Computed values

Formula  Space group  System  Theory  Result  measured
Zn6S5Se  P3m1, no. 156  biaxial ε_∥ = -3%, (0001) plane  GGA-PBEsol  volume 19 Å³/atom  -
gamma-AgI  -  -  GGA-PBE  volume 36 Å³/atom  volume 34.31 Å³/atom (diffraction)
TiRuPb  P-62m  at 2 GPa  GGA-PBEsol  lattice constant a 6.882 Å; lattice constant c 3.927 Å; density 11.01 g/cm³; mean distance to the nearest neighbour 2.688 Å  -
HfNbO4  Cmmm, no. 65  -  SevenNet-0 (machine-learned potential)  lowest optical phonon at the zone centre (negative if imaginary) 60.96 cm⁻¹  -